Calculated properties

Rh₇Ni₂(101̄0) surface in P3̄1m, 7.9 Å film | r2SCAN | magnetization M: 0.6 μB/atom
TaRh₃, (0001)-oriented slab, about 11 Å thick, with Co for the outermost Rh | HSE12s | magnetization M: 0.4 μB/atom
FeRhPd(110) surface in P4/nmm, 5.7 Å film | HSE06 | magnetization M: 1.6 μB/atom
Mn3Ga2Al in Cmmm, (100) surface, 3.8 Å film | PBEsol | magnetization M: 1.5 μB/atom
SbVO4 in P21/c, (001) surface, 7.7 Å film | HISS (remark: not the ground state) | magnetization M: 0.1 μB/atom
Co₂PdNi₃(010) surface in C2/m, 11.4 Å film | HSE06 | magnetization M: 1.2 μB/atom
FrCsMn2Br6 in P-6m2 | r2SCAN (remark: not the ground state) | magnetization M: 1.0 μB/atom
CoCuO₃(112̄0) surface in R3̄, 4.8 Å film | HISS | magnetization M: 0.6 μB/atom
YbFe₄Ge₂(100) surface in P4₂/mnm, 3.5 Å film | PBEsol | magnetization M: 1.0 μB/atom
Ba₂CuAgNi₂F₁₂ in C2 | HSE06 | magnetization M: 0.2 μB/atom
HfTiBr₅I in Cm | r2SCAN | magnetization M: 0.2 μB/atom
dihafnium selenide, (0001)-oriented slab, about 12 Å thick, with Ti for the outermost Hf | HSE06 | magnetization M: 0.9 μB/atom
CoPdNi₂(112̄0) surface in P3m1, 5.1 Å film | r2SCAN | magnetization M: 1.0 μB/atom
Tl₂VF₆ in Fm3̄m | PBEsol | magnetization M: 0.1 μB/atom
nickel phosphorus triselenide in R3̄, two-dimensional crystal, 2 layers | TM (remark: not the ground state) | magnetization M: 0.4 μB/atom
iron(II,III) sulfide in C2/m | r2SCAN | magnetization M: 0.6 μB/atom; vs measured: Fe3S4 (Fd-3m): saturation moment per atom = 0.4843 μB (powder, 10 K, magnetometry)
IrNi₄, (100)-oriented slab, about 8 Å thick ({310} on the underlying cubic axes) | HSE06 | magnetization M: 0.9 μB/atom
Ti₂V₂GaS₈(110) surface in Imm2, 14.5 Å film | PBEsol | magnetization M: 0.1 μB/atom
Sc₄Ru₃Co(100) surface in I4/mmm, 6.7 Å film | PBEsol | magnetization M: 0.1 μB/atom
ilmenite-type sodium manganese trichloride(101̄1) surface, 21.6 Å film | r2SCAN+rVV10 | magnetization M: 1.0 μB/atom
Fe₃Pt₂Pd(110) surface in P4/mmm, 7.6 Å film | MS-PBEl | magnetization M: 1.8 μB/atom
ZrCo₂Al in Pm3̄m | r2SCAN | magnetization M: 0.3 μB/atom; vs measured: ZrCo2Al (L2_1, Fm-3m): saturation moment per atom = 0.15 μB
CrRu in Pm-3m | LDA | magnetization M: 0.8 μB/atom
Co₃Ag₃Cu(112̄0) surface in R3m, 6.7 Å film | r2SCAN | magnetization M: 0.8 μB/atom
Mn₂ZrGe₂ in I4/mmm | r2SCAN+rVV10 | magnetization M: 1.0 μB/atom
dicobalt germanide, (100)-oriented slab, about 7 Å thick, with Ir for the outermost Co | PBEsol | magnetization M: 0.5 μB/atom
FeF2 in C2/m, (110) surface, 6.5 Å film | HISS (remark: not the ground state) | magnetization M: 1.3 μB/atom
CrZrTaC₃(010) surface in Imm2, 6.7 Å film | PBEsol | magnetization M: 0.2 μB/atom
MgVN₂(112̄0) surface in R3̄m, 4.3 Å film | r2SCAN | magnetization M: 0.1 μB/atom
La₂FePdO₆(112̄0) surface in R3̄, 5.6 Å film | HSE06 (remark: not the ground state) | magnetization M: 0.4 μB/atom
CrPdAu₂ in P4/mmm | LDA | magnetization M: 1.0 μB/atom
Li₃CeBi₂(101̄0) surface in P3̄m1, 12.1 Å film | PBEsol | magnetization M: 0.2 μB/atom